| Formula | Symmetry | Method | Volume [Å³/atom] | expt. |
|---|---|---|---|---|
| Sc6OsBi2 | No. 189 | DFT (r2SCAN) | 23.3 | - |
| BiSbCl2 | No. 12 | r2SCAN+rVV10 | 30.5 | - |
| Sr(BF4)2 | Fm-3m | r2SCAN+rVV10 | 16.4 | Sr(BF4)2 (Pbca): volume = 11.90 Å³/atom (200 K, diffraction) |
| Cr2NbN3 | No. 187 | DFT (r2SCAN) | 9.5 | - |
| YZrSi | No. 129 | DFT (r2SCAN) | 22.9 | - |
| Li3UO4 | No. 139 | DFT (r2SCAN) | 10.4 | - |
| CsKSe3 | No. 36 | r2SCAN+rVV10 | 33.4 | - |
| Mg2Pt2Sn | P3m1 | DFT (r2SCAN) | 18.7 | - |
| CsLuF4 | No. 63 | DFT (r2SCAN) | 21.3 | - |
| BaZnGe3 | No. 119 | DFT (PBEsol) | 22.5 | - |
| SrZnSb2 | No. 129 | DFT (r2SCAN) | 28.0 | SrZnSb2 (Pnma): volume = 28.08 Å³/atom (diffraction) |
| CaHI | P4/nmm | r2SCAN+rVV10 | 23.4 | volume = 24.70 Å³/atom (diffraction) |
| LiBiSe2 | I41/amd | r2SCAN+rVV10 | 24.1 | - |
| AuPbBi | P4/nmm | DFT (r2SCAN) | 28.6 | - |
| BAsH4 | No. 38 | r2SCAN+rVV10 | 10.8 | - |
| TlSbS2 | No. 11 | hybrid DFT (HSE06) | 27.2 | TlSbS2 (P-1): volume = 26.66 Å³/atom (diffraction) |
| AlB2-type ScZn2 | - | r2SCAN+rVV10 | 16.9 | - |
| YP2O6F | No. 74 | DFT (r2SCAN) | 15.6 | - |
| Mg2PdCd | Fm-3m | DFT (r2SCAN) | 17.8 | - |
| TcO3F | P21/c | r2SCAN+rVV10 | 15.4 | volume = 13.40 Å³/atom (158 K, diffraction) |
| NaTaO2F2 | Pnc2 | DFT (r2SCAN) | 13.1 | - |
| BeW2O7 | No. 34 | DFT (PBE) | 13.4 | - |
| Y3Ge5 | No. 190 | DFT (r2SCAN) | 21.5 | - |
| Cs2SnCl4 | No. 139 | r2SCAN+rVV10 | 37.0 | - |
| ScCuZnGa | No. 216 | DFT (r2SCAN) | 15.2 | - |
| CsP | No. 19 | r2SCAN+rVV10 | 34.0 | - |
| LiSc2AuSn2 | No. 115 | r2SCAN+rVV10 | 21.6 | - |
| Ca2GaGe3 | No. 186 | DFT (r2SCAN) | 22.9 | - |
| Y2HTe2 | P-6m2 | r2SCAN+rVV10 | 23.3 | - |
| α-LaS2 | P21/c | r2SCAN+rVV10 | 23.0 | LaS2 (Pnma): volume = 22.93 Å³/atom (diffraction) |
| Pb4O3I2 | C222 | r2SCAN+rVV10 | 25.3 | - |
| CeOsSi | No. 109 | DFT (PBE) | 20.6 | CeOsSi (P4/nmm): volume = 20.02 Å³/atom (diffraction) |